First-principles data

When ordered CuIn0.5Al0.5O2 in P-3m1, #164 ((10-10) in-plane biaxial strain of -2%) is calculated with HSEsol, the calculated bandgap is 2.2 eV. We ran AM05 on O6 Pb2 Sn1 Ti1 in P4/mmm, #123 and found that its calculated bandgap is 1.8 eV. We ran r2SCAN+rVV10 on PtNi3Al4 in R3 and found that its calculated bandgap is 0.0 eV. When cubic InP in F-43m, #216 ((110) in-plane biaxial strain of +2.4%) is calculated with vdW-DF-cx, the calculated bandgap is 0.2 eV. When unstrained InP (zincblende, F-43m) is measured, the band gap is 1.41 eV (0 K). We ran PBE on C6 Ta4 V1 W1 in P3m1, #156 ((0001) in-plane biaxial strain of -2.4%) and found that its calculated bandgap is 0.0 eV. We ran BLYP on La2 Ni1 S6 Zn1 in R-3, #148 (under an applied pressure of 4 GPa) and found that its calculated bandgap is 0.0 eV. We ran HSE06@PBE on Al6 N1 P5 in P31m, #157 ((0001) in-plane biaxial strain of +1.2%) and found that its calculated bandgap is 2.4 eV. We ran GFN1-xTB (tight binding) on Mo2 Re1 S8 Ti1 in Imm2, #44 (-0.5% uniaxial strain parallel to [100]) (remark: doubtful: it relaxed to a cell whose proportions differ from the given one's by over 8%) and found that its calculated bandgap is 0.0 eV. We ran r2SCAN on Hf1 Nb3 Si4 in Pm, #6 and found that its calculated bandgap is 0.0 eV. When Gd2 P1 Se1 in R-3m, #166 ((0001) in-plane biaxial strain of +1%) is calculated with r2SCAN, the calculated bandgap is 0.0 eV. When ordered W0.5Mo0.5Se0.75Te1.25 in Pm, #6 ((001) in-plane biaxial strain of -1.5%) is calculated with PBE+D3(BJ), the calculated bandgap is 0.0 eV. When ordered Ge0.3125Si0.6875 in Pm, #6 ((010) in-plane biaxial strain of -2%) is calculated with PBEsol, the calculated bandgap is 0.0 eV. When InGa2As3 in C222 is calculated with HSE06, the calculated bandgap is 0.9 eV. We ran GW (G₀W₀@PBE) on LaYAlGaO6 in R3 (+3% biaxial strain in the (0001) plane) and found that its calculated bandgap is 5.5 eV. When ordered ZnS0.2Se0.6Te0.2 in Imm2, #44 is calculated with HSEsol, the calculated bandgap is 1.8 eV. When Pb1 Si1 in F-43m, #216 is calculated with PBE, the calculated bandgap is 0.0 eV. We ran LDA on B2Al3As3Sb2 in R3m and found that its calculated bandgap is 0.0 eV. When ordered Si0.5Sn0.5 in P-6m2, #187 is calculated with HSE06 (remark: doubtful: the step to a band edge, which was taken from another method's bands, may not hold here), the calculated bandgap is 0.6 eV. When SrSnO3 in Imma (at 2.5 GPa) is calculated with PBEsol+D3, the calculated bandgap is 2.0 eV. In the lab, SrSnO3 (Pnma) shows an optical gap of 3.88 eV (298 K, direct allowed transition, undoped, UV-visible absorption). We ran HSE06 on O6 Sn1 Sr2 Zr1 in I4/m, #87 and found that its calculated bandgap is 6.0 eV. When ilmenite-type LiAsO3 in R-3 (-0.8% biaxial strain in the (0001) plane) is calculated with r2SCAN, the calculated bandgap is 4.5 eV. When a nanosheet of Bi2 Ge1 Te4 is calculated with HSE06@PBE, the calculated bandgap is 0.7 eV. We ran revPBE on cubic BaZrO3 in Pm-3m, #221 (+2.4% uniaxial strain parallel to [111]) and found that its calculated bandgap is 2.9 eV. In experiments on unstrained BaZrO3 (cubic perovskite, Pm-3m), the band gap is 5.3 eV. When Br1 Li3 O1 in Pm-3m, #221 (in the Li3OCl lattice) is calculated with WC, the calculated bandgap is 4.4 eV. We ran HSE06@PBE on CdZnSSe in P3m1 (+1.2% biaxial strain in the (0001) plane) and found that its calculated bandgap is 2.0 eV. Experimentally, Cd0.5Zn0.5S0.5Se0.5 (wurtzite, P63mc) has a band gap of 2.43 eV (film, 300 K, optical transmission). When MgO in Fm-3m (+2.4% biaxial strain in the (001) plane, other dimensions held) is calculated with HSE06@PBE, the calculated bandgap is 6.0 eV. In experiments on unstrained MgO (Fm-3m), the band gap is 7.83 eV. When Mo2Si in I4/mcm is calculated with revPBE, the calculated bandgap is 0.0 eV. When Mg1 O8 Rh4 in R3m, #160 (in the MgCo4O8 lattice) is calculated with WC, the calculated bandgap is 0.0 eV. We ran GW (G₀W₀@PBE) on ZnTe in F-43m (-3% biaxial strain in the (110) plane, other dimensions held) and found that its calculated bandgap is 2.2 eV. Experiment gives unstrained ZnTe (cubic, F-43m) a band gap of 2.26 eV (300 K). We ran LDA on Janus SnSSe in P3m1, #156 (under biaxial strain of +1.5% in the (0001) plane, other dimensions fixed) and found that its calculated bandgap is 0.5 eV. In the lab, SnSSe (alloy, P-3m1) shows a band gap of 1.59 eV (nanostructure, diffuse reflectance). When Ag1 Au2 Sn1 in P-6m2, #187 ((0001) in-plane biaxial strain of +0.8%) is calculated with PBEsol, the calculated bandgap is 0.0 eV. When CuAu-ordered Ga0.5Al0.5N is calculated with r2SCAN, the calculated bandgap is 3.3 eV.